First-principles data

We ran GW (G₀W₀@PBE) on AlGaO$_{3}$ in R3c, no. 161 (at p = 10 GPa) and found that its calculated min. direct gap is 6.807 eV. In experiments on AlGaO3 (alloy, R-3c), the band gap is 6.45 eV (film, XPS energy-loss onset).
When PbTiSr$_{2}$O$_{6}$ in Amm2, no. 38 is calculated with DFT-PBEsol, the calculated min. direct gap is 1.711 eV.
We ran GW (G₀W₀@PBE) on InGaSeS in P3m1 (at 4 GPa) and found that its calculated min. direct gap is 1.565 eV.
We ran DFT-HSE06 on SnZnO$_{2}$ in P4/nmm, no. 129 (remark: doubtful: the step to a band edge, which was taken from another method's bands, may not hold here) and found that its calculated min. direct gap is 2.213 eV.
We ran WC on a freestanding sheet of Sn$_{2}$CO$_{2}$ (biaxial strain ε$_{∥}$ = +3%) and found that its calculated min. direct gap is 0.823 eV.
When Al$_{4}$SeS$_{3}$ in P3m1, no. 156 is calculated with HSE06@PBE, the calculated min. direct gap is 3.147 eV.
When Mo$_{2}$Se$_{3}$Te in Pmm2, no. 25 (-1.5% (010) biaxial strain) is calculated with HSE06@PBE, the calculated min. direct gap is 1.212 eV. When Mo2Se3Te (alloy, P63/mmc) is measured, the optical gap is 1.42 eV (1 layer, photoluminescence peak).
We ran DFT-r2SCAN on 2H-ZnS (+1.2% (0001) biaxial strain) and found that its calculated min. direct gap is 2.541 eV. Experiment gives unstrained ZnS (2H, P63mc) a band gap of 3.91 eV (2 K, gap at Gamma).
When Zn$_{3}$Cd$_{4}$MgO$_{8}$ in Pm, no. 6 is calculated with HSE06@PBE, the calculated min. direct gap is 1.796 eV.
When hexagonal WO3 in P6/mmm is calculated with PBE0, the calculated min. direct gap is 2.939 eV. In the lab, WO3 (P21/c) shows a smallest direct gap of 3.5 eV (direct optical gap, photoelectrochemical).
We ran TPSS on Mg6Sb3As in R-3m (at 4 GPa) and found that its calculated min. direct gap is 0.301 eV.
We ran HSE06@PBE on InCsOS in Pmm2, no. 25 (at p = 4.5 GPa) and found that its calculated min. direct gap is 1.680 eV.